Relaxed structures from a DFT study of Ti on B's site in BAs (F-43m)

They can include metastable forms and reference structures, such as a clean host or a free molecule. Learned potentials proposed many of the starting structures, and made any amorphous part.

A periodic cell (As27B26Ti, charge +1, atomic moments summing to 1.4 μB), relaxed in r2SCAN with forces of up to 0.14 eV/Å left:
54
Lattice="-7.1767 0 7.1767 0 7.1767 7.1767 -7.1767 7.1767 0" pbc="T T T"
B -2.395 0 2.394
B -2.406 4.771 2.403
B -4.769 7.166 2.431
B -7.188 9.582 2.431
As -3.602 3.574 3.591
As -5.993 5.976 3.595
As -8.379 8.364 3.597
B -2.393 2.387 4.778
B -9.582 4.776 4.808
B -4.79 4.783 4.778
B -7.186 7.168 4.798
B -2.437 7.16 4.778
B -4.793 9.563 4.798
B -7.193 11.919 4.779
As -5.989 3.669 6.005
As -8.383 5.974 5.99
As -3.608 5.971 5.979
As -10.683 8.37 6.01
As -5.99 8.366 5.985
As -8.385 10.748 5.979
Ti -6.102 1.078 6.122
B -7.208 4.787 7.213
B -2.389 4.79 7.158
B -9.567 7.148 7.215
B -4.801 7.167 7.184
B -11.901 9.625 7.219
B -7.189 9.555 7.184
B -2.429 9.569 7.191
B -4.781 11.923 7.19
As -8.389 3.568 8.383
As -10.783 5.965 8.383
As -5.992 5.973 8.379
As -8.384 8.364 8.379
As -3.603 8.361 8.377
As -10.742 10.795 8.424
As -5.993 10.751 8.376
As -8.396 13.135 8.397
As -13.152 8.378 8.515
B -4.807 4.787 9.591
B -7.215 7.143 9.559
B -9.571 9.55 9.589
B -4.787 9.566 9.558
B -7.181 11.958 9.569
As -6.007 8.359 10.661
As -8.391 5.963 10.78
As -10.774 8.366 10.783
As -13.166 10.757 10.783
As -8.395 10.777 10.767
As -10.761 13.14 10.772
B -7.23 9.567 11.918
B -11.97 14.309 11.931
As -8.509 8.321 13.204
As -10.776 10.753 13.169
As -13.216 13.016 13.211

A periodic cell (As27B26Ti, charge -1), relaxed in r2SCAN with forces of up to 0.15 eV/Å left:
54
Lattice="-7.1767 0 7.1767 0 7.1767 7.1767 -7.1767 7.1767 0" pbc="T T T"
B -4.771 2.41 2.407
B -7.181 4.795 2.419
B -9.569 7.173 2.42
As -3.571 3.611 3.59
As -5.972 6.002 3.583
As -8.353 8.382 3.581
B -7.166 2.426 4.803
B -9.561 4.794 4.804
B -4.795 4.798 4.78
B -11.929 7.191 4.804
B -7.168 7.187 4.798
B -9.557 9.565 4.78
As -5.958 3.6 5.989
As -8.362 5.992 5.988
As -3.691 5.962 6.03
Ti -1.147 6.033 6.032
As -10.752 8.395 5.989
As -5.969 8.385 5.991
As -8.388 10.678 6.021
B -9.556 2.418 7.181
B -11.939 4.806 7.184
B -7.162 4.797 7.19
B -9.555 7.192 7.19
B -4.787 7.201 7.217
B -11.952 9.576 7.208
B -7.154 9.573 7.212
B -9.65 11.898 7.237
As -13.175 8.349 8.326
As -8.359 3.592 8.38
As -10.762 5.998 8.381
As -5.965 5.995 8.384
As -8.358 8.389 8.383
As -3.565 8.388 8.381
As -10.787 10.739 8.422
As -5.969 10.796 8.381
As -8.37 13.165 8.426
B -9.562 4.795 9.542
B -11.952 7.212 9.578
B -7.133 7.217 9.555
B -14.319 9.573 9.571
B -9.547 9.571 9.607
B -11.958 11.98 9.604
As -8.339 6.003 10.611
As -10.753 8.374 10.786
As -5.959 8.396 10.788
As -13.153 10.767 10.778
As -8.356 10.776 10.789
As -10.759 13.174 10.79
B -7.133 4.84 11.901
B -9.513 7.204 11.916
B -11.944 9.584 11.987
As -10.756 10.78 13.178
As -8.259 8.472 13.265
As -13.065 13.271 13.264

A periodic cell (As27B26Ti, charge -1, atomic moments summing to 1.3 μB), relaxed in r2SCAN with forces of up to 0.18 eV/Å left:
54
Lattice="-7.1767 0 7.1767 0 7.1767 7.1767 -7.1767 7.1767 0" pbc="T T T"
B -4.774 2.406 2.408
B -7.176 4.787 2.426
B -9.57 7.179 2.426
As -3.575 3.602 3.594
As -5.969 5.997 3.586
As -8.357 8.386 3.586
B -7.167 2.426 4.805
B -9.56 4.795 4.801
B -4.799 4.787 4.785
B -11.926 7.189 4.802
B -7.167 7.187 4.797
B -9.567 9.556 4.785
As -5.963 3.596 5.992
As -8.363 5.992 5.989
As -3.692 5.993 5.991
As -10.758 8.392 5.991
As -5.969 8.384 5.99
As -8.363 10.66 5.992
Ti -1.128 6.053 6.055
B -9.564 2.423 7.179
B -11.933 4.796 7.18
B -7.166 4.796 7.19
B -9.558 7.189 7.19
B -4.792 7.207 7.214
B -11.95 9.581 7.21
B -7.146 9.561 7.214
B -9.606 11.923 7.218
As -13.176 8.355 8.333
As -8.359 3.593 8.384
As -10.762 5.997 8.384
As -5.969 5.992 8.385
As -8.361 8.385 8.385
As -3.567 8.387 8.382
As -10.768 10.765 8.4
As -5.968 10.791 8.382
As -8.334 13.199 8.464
B -9.565 4.791 9.56
B -11.96 7.212 9.574
B -7.143 7.21 9.57
B -14.318 9.572 9.573
B -9.549 9.583 9.594
B -11.948 11.982 9.594
As -8.352 6.004 10.663
As -10.763 8.384 10.764
As -5.965 8.39 10.792
As -13.149 10.769 10.763
As -8.355 10.774 10.786
As -10.756 13.177 10.785
B -9.578 7.231 11.935
B -14.289 11.96 11.939
B -11.948 9.585 11.981
As -8.293 8.472 13.233
As -10.755 10.779 13.172
As -13.057 13.239 13.225

A periodic cell (As27B26Ti, charge -3), relaxed in r2SCAN with forces of up to 0.17 eV/Å left:
54
Lattice="-7.1767 0 7.1767 0 7.1767 7.1767 -7.1767 7.1767 0" pbc="T T T"
B -4.771 2.411 2.405
B -7.187 4.797 2.413
B -9.56 7.164 2.41
As -3.574 3.604 3.587
As -5.97 5.987 3.587
As -8.368 8.387 3.585
B -7.171 2.414 4.81
B -9.559 4.795 4.798
B -4.797 4.782 4.795
B -11.928 7.192 4.802
B -7.169 7.188 4.796
B -9.578 9.559 4.797
As -5.961 3.585 5.989
As -8.363 5.992 5.991
As -3.698 5.952 6.012
Ti -1.137 6.02 5.999
As -10.764 8.401 5.99
As -5.969 8.387 5.994
As -8.436 10.654 6.032
B -9.554 2.412 7.161
B -11.935 4.809 7.167
B -7.164 4.792 7.194
B -9.56 7.193 7.195
B -4.79 7.192 7.205
B -11.954 9.579 7.232
B -7.159 9.571 7.199
B -9.641 11.893 7.219
As -13.189 8.34 8.349
As -8.367 3.586 8.385
As -10.765 5.993 8.388
As -5.965 5.995 8.387
As -8.353 8.395 8.384
As -3.565 8.381 8.369
As -10.778 10.767 8.427
As -5.972 10.797 8.367
As -8.314 13.208 8.411
B -9.561 4.794 9.566
B -11.95 7.214 9.594
B -7.137 7.22 9.558
B -14.32 9.58 9.59
B -9.552 9.574 9.611
B -11.963 11.978 9.616
As -8.33 6.023 10.618
As -10.737 8.358 10.794
As -5.963 8.394 10.78
As -13.176 10.791 10.793
As -8.347 10.77 10.784
As -10.758 13.185 10.783
B -7.077 4.889 11.93
B -9.52 7.21 11.948
B -11.949 9.584 11.983
As -8.256 8.461 13.239
As -10.756 10.777 13.175
As -13.048 13.264 13.213

A periodic cell (As27B26Ti, charge -3, atomic moments summing to 1.2 μB), relaxed in r2SCAN with forces of up to 0.16 eV/Å left:
54
Lattice="-7.1767 0 7.1767 0 7.1767 7.1767 -7.1767 7.1767 0" pbc="T T T"
B -4.769 2.411 2.407
B -7.184 4.797 2.422
B -9.558 7.169 2.42
As -3.567 3.611 3.596
As -5.967 5.994 3.586
As -8.36 8.386 3.585
B -7.173 2.423 4.804
B -9.56 4.795 4.803
B -4.788 4.797 4.796
B -11.928 7.186 4.803
B -7.166 7.188 4.798
B -9.557 9.568 4.797
B -4.772 9.584 4.81
As -5.959 3.593 5.987
As -8.362 5.992 5.993
As -3.674 5.969 6.009
Ti -1.161 6.006 5.997
As -10.758 8.398 5.987
As -5.967 8.387 5.998
As -8.395 10.678 6.021
B -9.553 2.418 7.175
B -11.939 4.809 7.175
B -7.16 4.794 7.193
B -9.558 7.194 7.194
B -4.782 7.191 7.21
B -11.963 9.567 7.218
B -7.161 9.572 7.211
B -9.624 11.904 7.27
As -13.197 8.329 8.323
As -8.361 3.588 8.386
As -10.766 5.995 8.387
As -5.963 5.997 8.388
As -8.355 8.391 8.388
As -3.559 8.384 8.38
As -10.789 10.748 8.402
As -5.97 10.798 8.379
As -8.372 13.153 8.439
B -9.555 4.8 9.558
B -11.958 7.218 9.583
B -7.141 7.213 9.561
B -14.312 9.571 9.58
B -9.558 9.577 9.603
B -11.956 11.973 9.604
As -8.341 6.016 10.641
As -10.749 8.369 10.784
As -5.96 8.395 10.782
As -13.163 10.783 10.783
As -8.352 10.774 10.783
As -10.758 13.181 10.783
B -7.078 4.861 11.911
B -9.518 7.256 11.923
As -8.295 8.466 13.213
As -10.759 10.777 13.181
As -13.061 13.249 13.215

A periodic cell (As27B26Ti, charge -2, atomic moments summing to 0.6 μB), relaxed in r2SCAN with forces of up to 0.11 eV/Å left:
54
Lattice="-7.1767 0 7.1767 0 7.1767 7.1767 -7.1767 7.1767 0" pbc="T T T"
B -4.765 2.408 2.405
B -7.18 4.793 2.415
B -9.559 7.166 2.414
As -3.569 3.607 3.589
As -5.966 5.993 3.582
As -8.356 8.383 3.582
B -7.164 2.417 4.803
B -9.556 4.792 4.799
B -4.792 4.792 4.787
B -11.925 7.184 4.801
B -7.164 7.185 4.795
B -9.558 9.562 4.787
As -5.955 3.591 5.987
As -8.36 5.99 5.987
As -3.691 5.964 6.019
Ti -1.135 6.034 6.014
As -10.753 8.394 5.985
As -5.965 8.384 5.991
As -8.39 10.666 6.02
B -9.551 2.414 7.167
B -11.932 4.802 7.171
B -7.159 4.793 7.189
B -9.554 7.19 7.19
B -4.786 7.197 7.209
B -11.949 9.574 7.215
B -7.149 9.567 7.206
B -9.631 11.902 7.223
As -13.179 8.343 8.331
As -8.359 3.587 8.379
As -10.761 5.992 8.381
As -5.96 5.993 8.383
As -8.351 8.389 8.382
As -3.56 8.383 8.374
As -10.773 10.751 8.411
As -5.964 10.794 8.374
As -8.337 13.185 8.418
B -9.557 4.792 9.55
B -11.949 7.211 9.58
B -7.131 7.214 9.555
B -14.314 9.573 9.576
B -9.546 9.572 9.604
B -11.951 11.975 9.603
As -8.333 6.01 10.616
As -10.743 8.365 10.783
As -5.956 8.39 10.784
As -13.159 10.776 10.778
As -8.347 10.771 10.784
As -10.753 13.177 10.783
B -7.107 4.847 11.917
B -9.519 7.206 11.923
B -11.943 9.581 11.981
As -8.257 8.465 13.248
As -10.752 10.774 13.172
As -13.054 13.256 13.234

A periodic cell (As27B26Ti, charge -2, atomic moments summing to 1.9 μB), relaxed in r2SCAN with forces of up to 0.26 eV/Å left:
54
Lattice="-7.1767 0 7.1767 0 7.1767 7.1767 -7.1767 7.1767 0" pbc="T T T"
B -4.773 2.406 2.405
B -7.177 4.791 2.43
B -9.567 7.18 2.432
As -3.571 3.607 3.597
As -5.967 5.997 3.584
As -8.357 8.387 3.585
B -7.168 2.43 4.802
B -9.559 4.796 4.802
B -4.791 4.794 4.79
B -11.926 7.189 4.803
B -7.166 7.188 4.798
B -9.56 9.564 4.791
As -5.96 3.596 5.989
As -8.361 5.992 5.993
As -3.67 5.995 5.982
Ti -1.151 6.029 6.035
As -10.758 8.395 5.989
As -5.968 8.386 5.994
As -8.358 10.682 5.983
B -9.558 2.424 7.18
B -11.933 4.8 7.181
B -7.162 4.795 7.192
B -9.559 7.192 7.192
B -4.784 7.2 7.21
B -11.959 9.571 7.215
B -7.153 9.57 7.211
B -9.605 11.925 7.273
As -13.194 8.33 8.313
As -8.357 3.59 8.386
As -10.762 5.997 8.387
As -5.967 5.995 8.386
As -8.359 8.387 8.387
As -3.56 8.386 8.383
As -10.78 10.752 8.391
As -5.969 10.796 8.383
As -8.377 13.157 8.479
B -9.557 4.797 9.565
B -11.964 7.22 9.572
B -7.147 7.207 9.574
B -14.309 9.564 9.57
B -9.555 9.584 9.592
B -11.947 11.977 9.593
As -8.352 6.002 10.686
As -10.765 8.384 10.763
As -5.964 8.393 10.787
As -13.147 10.767 10.762
As -8.352 10.775 10.783
As -10.758 13.18 10.784
B -9.572 7.283 11.939
B -14.251 11.956 11.94
B -11.946 9.586 11.983
As -8.319 8.477 13.194
As -10.754 10.78 13.179
As -13.058 13.22 13.201

A periodic cell (As27B26Ti, charge +2, atomic moments summing to 0.7 μB), relaxed in r2SCAN with forces of up to 0.13 eV/Å left:
54
Lattice="-7.1767 0 7.1767 0 7.1767 7.1767 -7.1767 7.1767 0" pbc="T T T"
B -2.424 2.41 0.013
B -4.772 4.756 0.014
B -2.394 0.008 2.393
B -4.77 2.408 2.374
B -0.017 2.413 2.429
B -7.175 4.78 2.397
B -2.397 4.782 2.403
B -4.767 7.158 2.429
As -3.592 3.587 3.59
As -5.992 5.977 3.598
As -8.377 8.365 3.598
B -2.382 2.404 4.773
B -9.579 4.778 4.808
B -4.775 4.796 4.775
B -7.182 7.174 4.795
B -2.43 7.162 4.775
B -4.79 9.566 4.792
B -7.191 11.929 4.779
As -5.99 3.685 5.987
As -8.377 5.979 5.985
As -3.602 5.981 5.984
As -10.672 8.365 5.988
As -5.985 8.37 5.982
As -8.375 10.752 5.983
Ti -6.124 1.059 6.13
B -7.206 4.795 7.211
B -2.388 4.79 7.153
B -9.561 7.148 7.212
B -4.796 7.175 7.181
B -11.924 9.604 7.196
B -7.181 9.559 7.181
As -8.385 3.581 8.384
As -10.775 5.969 8.384
As -5.985 5.979 8.375
As -8.377 8.37 8.374
As -3.596 8.365 8.37
As -10.75 10.784 8.414
As -5.993 10.757 8.372
As -8.406 13.12 8.422
As -13.166 8.364 8.53
B -4.809 4.784 9.58
B -7.203 7.153 9.561
B -9.573 9.546 9.579
As -5.985 8.373 10.663
As -8.381 5.973 10.778
As -10.773 8.369 10.779
As -13.166 10.76 10.781
As -8.401 10.775 10.76
As -10.758 13.132 10.761
B -7.207 9.595 11.917
B -11.936 14.334 11.919
As -8.507 8.346 13.185
As -10.779 10.756 13.167
As -13.192 13.029 13.195

A periodic cell (As27B26Ti, atomic moments summing to 0.7 μB), relaxed in r2SCAN with forces of up to 0.18 eV/Å left:
54
Lattice="-7.1767 0 7.1767 0 7.1767 7.1767 -7.1767 7.1767 0" pbc="T T T"
Ti -1.086 1.059 1.101
B -2.409 4.775 2.385
B -4.757 7.147 2.401
As -3.59 3.559 3.565
As -5.98 5.95 3.564
As -8.366 8.352 3.667
B -2.394 7.133 4.748
B -4.787 4.753 4.773
B -7.155 7.134 4.789
B -4.762 9.528 4.78
B -9.584 9.552 4.791
As -5.975 3.542 5.957
As -8.368 5.949 5.968
As -3.58 5.942 5.958
As -10.769 8.331 5.961
As -5.974 8.347 5.967
As -8.364 10.74 5.962
B -7.15 4.765 7.149
B -4.801 7.12 7.146
B -9.564 7.148 7.165
B -11.934 9.548 7.166
B -7.176 9.539 7.166
B -9.582 11.905 7.165
As -10.773 5.949 8.338
As -5.975 10.745 8.342
As -8.361 13.022 8.347
As -8.349 3.663 8.369
As -5.974 5.945 8.357
As -13.053 8.336 8.361
As -8.366 8.338 8.356
As -3.697 8.323 8.355
As -10.754 10.724 8.359
B -11.949 11.923 9.547
B -7.174 7.141 9.557
B -9.558 9.53 9.561
B -14.3 9.612 9.599
B -4.804 9.553 9.561
B -7.177 11.906 9.573
B -9.636 14.28 9.582
As -8.363 5.935 10.749
As -5.966 8.331 10.745
As -10.748 8.335 10.754
As -8.36 10.719 10.753
As -13.126 10.762 10.789
As -10.778 13.101 10.783
B -7.166 9.531 11.925
B -14.327 11.938 11.961
B -9.549 11.914 11.955
B -11.963 14.297 11.954
As -8.3 8.263 13.026
As -10.765 10.746 13.152
As -13.208 13.182 13.174
B -9.572 9.525 14.266
B -11.976 11.947 14.301

A periodic cell (As64B63Ti, charge +1, atomic moments summing to 1.4 μB), relaxed in r2SCAN with forces of up to 0.16 eV/Å left:
128
Lattice="-9.5689 0 9.5689 0 9.5689 9.5689 -9.5689 9.5689 0" pbc="T T T"
B -4.785 4.786 0.002
B -2.383 0.015 2.384
B -4.788 2.396 2.394
B -7.174 4.784 2.391
B -2.395 4.788 2.394
B -9.558 7.184 2.385
B -4.788 7.18 2.39
B -7.15 9.569 2.435
B -9.567 11.995 2.432
As -3.589 3.589 3.588
As -5.982 5.983 3.586
As -8.371 8.372 3.6
As -10.763 10.769 3.598
B -4.774 0.005 4.774
B -7.16 2.414 4.759
B -2.389 2.399 4.783
B -9.563 4.794 4.776
B -4.781 4.792 4.777
B -11.954 7.182 4.781
B -7.173 7.18 4.784
B -2.396 7.175 4.782
B -9.566 9.573 4.789
B -4.784 9.569 4.783
B -7.174 11.964 4.789
As -5.976 3.597 5.971
As -8.374 5.993 5.972
As -3.589 5.981 5.981
As -10.762 8.376 5.982
As -5.979 8.373 5.979
As -13.146 10.764 5.969
As -8.369 10.767 5.985
As -10.762 13.159 5.98
B -2.438 9.562 7.145
B -9.567 16.707 7.142
B -4.763 2.412 7.152
B -11.96 4.787 7.186
B -7.162 4.808 7.153
B -2.39 4.785 7.172
B -14.343 7.167 7.185
B -9.567 7.18 7.179
B -4.789 7.175 7.173
B -11.959 9.571 7.178
B -7.174 9.568 7.176
B -9.569 11.962 7.175
B -4.785 11.963 7.177
B -7.175 14.351 7.176
As -8.363 3.694 8.392
As -10.77 5.993 8.376
As -5.977 5.987 8.372
As -13.149 8.369 8.373
As -8.371 8.376 8.373
As -3.602 8.368 8.368
As -15.465 10.769 8.368
As -10.761 10.765 8.372
As -5.984 10.767 8.372
As -13.149 13.163 8.37
As -8.37 13.152 8.371
As -10.762 15.539 8.367
Ti -8.51 1.046 8.534
B -9.589 4.811 9.594
B -4.776 4.791 9.561
B -11.963 7.179 9.576
B -7.178 7.178 9.568
B -2.385 7.183 9.554
B -14.34 9.554 9.584
B -9.568 9.569 9.57
B -4.788 9.571 9.567
B -16.701 12.032 9.607
B -11.96 11.96 9.565
B -7.176 11.961 9.571
B -2.437 11.992 9.579
B -9.567 14.348 9.565
B -7.152 16.704 9.572
As -10.771 3.589 10.772
As -13.16 5.982 10.767
As -8.373 5.992 10.774
As -15.56 8.372 10.766
As -10.764 8.373 10.766
As -5.981 8.375 10.762
As -13.148 10.764 10.767
As -8.372 10.764 10.764
As -3.602 10.768 10.771
As -15.514 13.183 10.797
As -10.762 13.153 10.761
As -5.981 13.158 10.765
As -8.372 15.536 10.767
As -13.152 15.553 10.762
As -10.792 17.917 10.788
As -17.935 10.771 10.904
B -7.181 4.792 11.969
B -9.574 7.175 11.963
B -4.779 7.182 11.954
B -11.964 9.563 11.959
B -7.177 9.569 11.96
B -14.339 11.953 11.973
B -9.567 11.96 11.959
B -11.954 14.357 11.953
As -8.373 8.363 13.146
As -10.771 10.762 13.145
As -8.374 13.165 13.148
As -10.767 5.981 13.159
As -13.16 8.371 13.156
As -15.534 10.767 13.178
As -5.974 10.763 13.15
As -17.94 13.173 13.178
As -13.147 13.162 13.161
As -15.541 15.552 13.158
As -10.765 15.554 13.152
As -13.149 17.941 13.15
B -7.179 7.173 14.35
B -9.591 9.543 14.326
B -9.568 4.787 14.352
B -11.957 11.955 14.353
B -14.349 14.353 14.355
As -8.365 10.746 15.44
As -10.771 8.367 15.55
As -13.175 10.767 15.534
As -10.77 13.177 15.535
As -17.938 15.53 15.534
As -13.149 15.548 15.548
As -15.516 17.919 15.529
As -15.548 13.157 15.552
B -9.612 11.983 16.725
B -16.706 19.106 16.681
As -10.928 10.765 17.942
As -13.175 13.172 17.944
As -15.535 15.531 17.942
As -17.939 17.802 17.939

A periodic cell (As64B63Ti, charge -1, atomic moments summing to 1.3 μB), relaxed in r2SCAN with forces of up to 0.20 eV/Å left:
128
Lattice="-9.5689 0 9.5689 0 9.5689 9.5689 -9.5689 9.5689 0" pbc="T T T"
B -9.575 7.163 2.417
B -11.973 9.562 2.416
As -3.586 3.586 3.583
As -5.982 5.981 3.583
As -8.366 8.379 3.579
As -10.757 10.772 3.578
B -4.788 4.78 4.778
B -7.185 7.178 4.776
B -2.41 7.158 4.752
B -9.571 9.567 4.775
B -11.958 11.952 4.776
As -5.983 3.585 5.98
As -8.373 5.978 5.976
As -3.592 5.975 5.973
As -10.765 8.373 5.973
As -5.991 8.37 5.966
As -13.159 10.765 5.975
As -8.376 10.762 5.973
As -10.766 13.147 5.966
B -9.574 2.42 7.162
B -7.184 4.78 7.176
B -2.409 4.755 7.158
B -9.571 7.176 7.171
B -4.815 7.157 7.156
B -16.719 9.563 7.162
B -11.963 9.566 7.171
B -7.179 9.568 7.172
B -14.358 11.953 7.178
B -9.569 11.958 7.172
B -4.789 11.967 7.179
B -7.171 14.349 7.178
As -8.365 3.583 8.377
As -10.764 5.979 8.37
As -5.99 5.968 8.37
As -13.16 8.374 8.37
As -8.375 8.371 8.368
As -3.707 8.373 8.373
Ti -1.124 8.452 8.44
As -15.556 10.772 8.377
As -10.767 10.762 8.368
As -5.99 10.771 8.372
As -13.168 13.148 8.37
As -8.367 13.149 8.371
As -10.761 15.434 8.374
B -11.972 2.419 9.56
B -9.57 4.78 9.565
B -4.792 4.777 9.571
B -16.718 7.164 9.559
B -11.964 7.175 9.563
B -7.179 7.177 9.566
B -14.36 9.568 9.564
B -9.57 9.568 9.566
B -4.809 9.589 9.586
B -16.755 11.953 9.598
B -11.962 11.958 9.566
B -7.177 11.962 9.568
B -9.549 14.329 9.586
B -12.011 16.696 9.607
As -17.983 10.724 10.721
As -10.758 3.583 10.77
As -13.159 5.979 10.762
As -8.375 5.977 10.76
As -15.556 8.38 10.769
As -10.767 8.37 10.76
As -5.988 8.374 10.769
As -13.161 10.762 10.759
As -8.373 10.765 10.763
As -3.577 10.764 10.762
As -10.763 13.149 10.768
As -15.556 13.151 10.754
As -5.979 13.159 10.763
As -13.178 15.527 10.77
As -8.373 15.561 10.761
As -10.745 17.959 10.857
B -19.105 11.954 11.949
B -11.959 4.781 11.95
B -7.178 4.78 11.957
B -14.359 7.179 11.95
B -9.569 7.176 11.956
B -4.786 7.18 11.963
B -16.753 9.6 11.951
B -11.962 9.568 11.956
B -7.175 9.571 11.958
B -14.358 11.96 11.956
B -9.568 11.962 11.958
B -4.782 11.957 11.954
B -11.957 14.35 11.964
B -7.181 14.356 11.954
As -10.765 5.968 13.145
As -13.169 8.37 13.144
As -8.364 8.374 13.146
As -15.554 10.759 13.149
As -10.763 10.772 13.145
As -17.95 13.151 13.148
As -5.977 10.765 13.156
As -13.16 13.156 13.151
As -8.372 13.159 13.155
As -15.551 15.548 13.151
As -10.76 15.542 13.163
As -13.163 17.947 13.163
B -9.565 4.777 14.343
B -7.17 7.18 14.347
B -14.361 9.57 14.344
B -9.548 9.589 14.324
B -16.747 11.96 14.346
B -11.957 11.968 14.346
B -11.963 16.744 14.349
B -7.18 11.958 14.352
B -14.353 14.354 14.351
B -9.575 14.353 14.35
B -14.354 19.13 14.351
As -10.76 8.375 15.427
As -13.181 10.779 15.523
As -15.552 13.155 15.544
As -10.761 13.166 15.541
As -17.932 15.527 15.524
As -13.156 15.55 15.547
As -15.541 17.946 15.541
As -8.372 10.764 15.557
B -12.015 9.607 16.685
B -11.962 14.353 16.742
B -19.094 16.697 16.689
B -14.354 16.744 16.742
As -13.162 13.165 17.944
As -15.541 15.542 17.944
As -10.746 10.857 17.957
As -17.847 17.957 17.954
B -14.353 14.352 19.129

A periodic cell (As64B63Ti, atomic moments summing to 0.7 μB), relaxed in r2SCAN with forces of up to 0.21 eV/Å left:
128
Lattice="-9.5689 0 9.5689 0 9.5689 9.5689 -9.5689 9.5689 0" pbc="T T T"
Ti -1.111 1.122 1.114
B -4.825 2.42 2.413
B -2.419 4.824 2.411
As -3.603 3.603 3.594
As -5.988 5.989 3.583
As -8.377 8.377 3.573
As -10.779 10.774 3.69
B -2.42 2.417 4.814
B -4.797 4.798 4.789
B -11.956 7.168 4.789
B -7.184 7.185 4.78
B -9.559 9.556 4.799
B -7.168 11.953 4.79
As -5.987 3.591 5.98
As -8.376 5.984 5.975
As -3.59 5.987 5.981
As -10.77 8.371 5.987
As -5.984 8.376 5.976
As -13.176 10.766 5.991
As -8.374 10.769 5.987
As -10.769 13.173 5.99
B -4.795 2.396 7.184
B -11.955 4.784 7.174
B -7.181 4.791 7.175
B -2.395 4.795 7.183
B -9.569 7.182 7.172
B -4.789 7.183 7.176
B -11.966 9.574 7.178
B -7.182 9.568 7.173
B -9.575 11.966 7.178
B -4.784 11.955 7.175
As -8.373 3.586 8.366
As -10.768 5.995 8.364
As -5.981 5.982 8.371
As -13.164 8.377 8.372
As -8.376 8.376 8.371
As -3.585 8.374 8.368
As -15.557 10.757 8.363
As -10.77 10.769 8.374
As -5.995 10.768 8.365
As -13.162 13.162 8.37
As -8.377 13.164 8.371
As -10.757 15.558 8.364
B -9.548 4.818 9.546
B -4.817 9.549 9.548
B -4.788 4.788 9.57
B -11.966 7.183 9.568
B -7.178 7.179 9.564
B -14.359 9.574 9.568
B -9.572 9.572 9.568
B -16.724 11.979 9.567
B -11.967 11.967 9.568
B -7.183 11.967 9.568
B -9.573 14.359 9.568
B -11.978 16.725 9.569
As -17.855 10.745 10.737
As -10.745 17.858 10.739
As -10.753 3.722 10.779
As -13.174 5.996 10.763
As -8.366 5.995 10.763
As -15.556 8.367 10.751
As -10.769 8.378 10.764
As -5.994 8.366 10.764
As -13.161 10.767 10.761
As -8.377 10.769 10.764
As -3.721 10.753 10.784
As -15.541 13.164 10.76
As -10.767 13.161 10.761
As -5.996 13.175 10.763
As -13.165 15.541 10.761
As -8.368 15.556 10.75
B -9.535 2.473 12
B -7.173 4.789 11.953
B -14.363 7.19 11.958
B -9.572 7.183 11.96
B -4.789 7.172 11.954
B -2.468 9.54 12.006
B -16.724 9.573 11.967
B -11.966 9.573 11.96
B -7.183 9.572 11.96
B -14.354 11.965 11.96
B -9.572 11.967 11.96
B -11.964 14.354 11.96
B -7.19 14.364 11.958
B -9.574 16.724 11.967
As -10.766 5.994 13.168
As -13.16 8.376 13.155
As -8.377 8.377 13.159
As -15.541 10.764 13.158
As -10.766 10.767 13.154
As -5.996 10.766 13.17
As -17.921 13.182 13.188
As -13.157 13.158 13.156
As -8.375 13.161 13.156
As -10.764 15.542 13.159
As -15.553 15.552 13.159
As -13.182 17.924 13.185
B -14.356 9.574 14.35
B -9.574 14.356 14.35
B -9.569 4.794 14.359
B -11.962 7.186 14.355
B -7.179 7.18 14.354
B -9.573 9.573 14.353
B -4.795 9.567 14.359
B -11.963 11.963 14.351
B -7.187 11.963 14.356
B -14.354 14.353 14.352
As -10.757 8.364 15.548
As -13.164 10.764 15.537
As -8.364 10.757 15.548
As -10.763 13.164 15.538
As -15.548 13.158 15.554
As -13.16 15.547 15.554
As -17.948 15.557 15.554
As -15.559 17.949 15.555
B -11.975 9.568 16.714
B -9.567 11.975 16.714
B -16.747 14.357 16.743
B -14.358 16.747 16.743
B -19.111 16.757 16.751
B -16.757 19.111 16.752
As -10.732 10.733 17.833
As -13.175 13.175 17.937
As -15.555 15.555 17.943
As -17.981 17.98 17.978
B -11.99 12 19.099
B -14.362 14.362 19.135
B -16.753 16.754 19.105
